First-principles data

Cs$_{3}$BiSbBr$_{9}$ [#156], shear strain of +1.12% between the [11$\bar{2}$0] and [1$\bar{1}$00] directions; AM05; reciprocal of the direction-averaged inverse hole effective mass: 1.039 m_0
TiTaAg₂ [P2/m]; PET-OMat-S (machine-learned potential); average volume per atom: 17 Å3/atom
InGaN2 [R3m], -3.6% biaxial strain in the (0001) plane, other dimensions held; GGA-PBE; calculated band gap: 0.2 eV; vs experimental value: In0.5Ga0.5N (alloy, wurtzite, P63mc): band gap 1.75 eV (film, 295 K, optical absorption)
SnZn$_{4}$O$_{5}$ [#160]; GGA-PBE; ΔH$_{f}$: -1.3 eV atom⁻¹
B2 NiMn [Pm-3m], at 20 GPa; GGA-PBE; DOS near E$_{F}$ (about ±0.2 eV): 0.765 states/eV per atom; mean Fermi velocity ⟨v$_{F}$⟩: 3.533 10⁵ m/s; spin polarization P close to the Fermi level: -63.54 %; largest atomic spin magnetic moment: 3.276 Bohr magnetons
Zn$_{3}$S$_{2}$Se [#156]; LDA; ΔH$_{f}$: -0.8 eV atom⁻¹
In4PAs2Sb [Amm2]; GGA-PBE; longest center-to-vertex distance in the In coordination polyhedron: 2.813 Å
B2NP [P3m1]; MACE-MPA-0 (machine-learned potential) (remark: without LO-TO splitting); top zone-centre optical mode: 731 cm^-1
Hf$_{2}$Pt$_{2}$S$_{7}$Se [#8], lattice fixed to that of Hf$_{2}$Sn$_{2}$S$_{7}$Se; PBE0; calculated smallest valence-to-conduction band gap at the same k-point: 2.533 eV
Y$_{2}$WN$_{2}$O$_{2}$ [#187], at 2.5 GPa; PW91; calculated band gap: 0.0 eV
AlNbO$_{4}$ (aluminum niobate) [#31]; GGA-PBEsol; ρ$_{calc}$: 3.879 g/cm^3; mean distance to the closest neighbouring atom: 1.864 Å; lattice parameter a: 3.167 Å; cell length b: 9.920 Å; c-axis lattice parameter: 5.011 Å; ⟨d$_{NN}$⟩ (Al site, 7-fold coordination): 2.403 Å
WSTe, sheet, biaxial strain ε$_{∥}$ = +0.5%; r²SCAN (remark: doubtful); ionization potential (IP): 4.4 eV
cubic lanthanum aluminate, (001) in-plane biaxial strain of +0.75%; LDA (remark: without LO-TO splitting); top zone-centre optical mode: 719 cm^-1
Ti$_{4}$SeTe$_{7}$ [#156], lattice fixed to that of Mo$_{4}$SeTe$_{7}$; rev-vdW-DF2; DOS near E$_{F}$ (about ±0.4 eV): 0.834 states/eV per atom
FePd$_{2}$Pt [#47], -0.8% uniaxial strain parallel to [010]; GGA-PBEsol; total magnetic moment per atom: 1.0 μB per atom
In$_{3}$AlGa$_{2}$Sb$_{6}$ [#157]; PET-OMat-S (machine-learned potential); K$_{0}$: 40 GPa